Calculated properties

Q: What does HSE give for ordered Cd₀.₅Zn₀.₅Se₀.₅S₀.₅ [R3m]?
A: The computed smallest direct gap is 2.23 eV.
Experiment gives Cd0.5Zn0.5Se0.5S0.5 (wurtzite, P63mc) a band gap of 2.45 eV (film, 300 K, optical transmission).

Task: estimate the r2SCAN+U result for TiV₂O₆ [P4₂/mnm].
Answer: bulk modulus 254 GPa

Task: estimate the r²SCAN result for spinel cadmium thiochromite [Fd3̄m].
Answer: volume 19.4 Å³/atom
When CdCr2S4 (Fd-3m) is measured, the volume is 19.05 Å³/atom (diffraction).

Q: What does r2SCAN+rVV10 give for ordered Hg₀.₅Cd₀.₅Te₀.₅S₀.₅ [R3m]?
A: The bulk modulus is 50 GPa.

Q: What does HSE give for Sr₃Cu₂Sc₂O₅S₂ [I4/mmm]?
A: The computed band gap is 3.10 eV.
Experimentally, it has a band gap of 3.3 eV (polycrystal, 295 K, diffuse reflectance).

Q: What does r²SCAN give for HfCu2P2 [P-3m1]?
A: The modulus of rigidity is 70 GPa and the modulus of elasticity in tension is 180 GPa.

Task: estimate the r2SCAN+rVV10 result for TlTb₄Te₃ [P2/c].
Answer: density 8.60 g/cm^3, decomposition energy (negative if stable) 7 meV atom⁻¹ and D(E_F) 0.31 per eV per atom

Task: estimate the r²SCAN result for the (221) surface of ScNi4Si [Cmmm] (no spin).
Answer: surface energy γ 2.18 J m-2

Q: What does r²SCAN give for NbMnB₃ [Cmcm]?
A: The largest atom-resolved magnetic moment is 2.33 μB, the magnetization is 0.00 T, the magnitude of the spin polarisation of the Fermi-level density of states is 0.00 % and the min(E_non-FM) − E_FM is -19 meV per magnetic atom.

Q: What does r2SCAN+U give for Na₃FeO₃ [P2₁/c]?
A: The computed smallest direct gap is 2.87 eV.

Q: What does GGA-PBEsol give for a (110)-oriented surface of In₄GeSb₂Te [I4̄2m]?
A: The surface energy γ is 0.44 J m-2.

Task: estimate the r²SCAN result for Fe₃Ni₁₃ [P6̄m2].
Answer: density 8.97 g/cm^3, decomposition energy (negative if stable) 20 meV atom⁻¹, cohesive energy of the solid 4.73 eV atom⁻¹ and D(E_F) 0.74 per eV per atom